Formula & Space group & Case & Theory & Volume per atom [A^3/atom] & observed \\
\hline
Al$_2$InP$_3$ & No. 182 & - & GFN1-xTB (tight binding) & 18.6 & - \\
NiPtAg$_2$O$_4$ & No. 10 & +1.5% uniaxial strain along [010] & DFT (r2SCAN) & 12.9 & - \\
ordered HgS$_{0.5}$Se$_{0.25}$Te$_{0.25}$ & No. 121 & - & Stillinger-Weber (force field) & 27.8 & - \\
PbSnSSe & No. 160 & at 0.5 GPa & DFT (r2SCAN) & 26.8 & - \\
CaLaIrGa & No. 38 & - & hybrid DFT (HSE06) & 25.0 & - \\
Ga$_2$NAs & No. 156 & +1% biaxial strain in the (0001) plane & PET-MAD-S 1.6 (machine-learned potential) & 16.9 & - \\
B2 NiAl & Pm-3m & - & CHGNet 0.3.0 (machine-learned potential) & 12.0 & volume 11.96 Å³/atom (diffraction) \\
InGaAl2N4 & R3m & - & PET-OMAD-S (machine-learned potential) & 11.9 & - \\
ordered Ta$_{0.5}$Nb$_{0.5}$Ir$_2$Al$_3$ & No. 139 & - & DFT (PBEsol) & 14.4 & - \\
ZrVS$_4$ & No. 10 & - & rVV10 & 20.4 & - \\
MgTiCuZn & F-43m & - & DFT (PBEsol) & 14.8 & - \\
Ag$_2$ZrTeO$_6$ & No. 146 & - & hybrid DFT (HSE06) & 14.2 & - \\
B$_2$PAs & No. 115 & - & SOGGA11 & 12.5 & - \\
BaCoSO & P21/m & - & PET-OMat-S (machine-learned potential) & 20.2 & - \\
barium metavanadate (BaV$_2$O$_6$) & No. 21 & - & DFT (PBEsol) & 15.5 & - \\
ordered Cs$_{0.5}$Rb$_{0.5}$GaO$_2$ & No. 82 & - & MACE-MPA-0 (machine-learned potential) & 17.8 & - \\
TiMo7 & P4/mmm & - & DFT (PBEsol) & 15.3 & - \\
wolframite-type MgWO4 & P2/c & +1% biaxial strain in the (001) plane & PET-OMAD-S (machine-learned potential) & 11.1 & unstrained MgWO4 (P2/c): volume 11.00 Å³/atom (diffraction) \\
AlB$_3$P$_2$As$_2$ & No. 156 & - & rev-vdW-DF2 & 14.7 & - \\
ordered GaAs$_{0.8}$Sb$_{0.2}$ & No. 44 & - & PET-OMAD-S (machine-learned potential) & 23.8 & - \\
PtAuZn & No. 107 & - & r2SCAN-L & 15.8 & - \\
Ta4Pd & Fmmm & - & hybrid DFT (HSE06) & 17.4 & - \\
CoTe$_5$ & No. 10 & at 2 GPa & DFT (r2SCAN) & 27.5 & - \\
Nb$_3$Mo$_2$ & No. 139 & - & DFT (r2SCAN) & 16.9 & - \\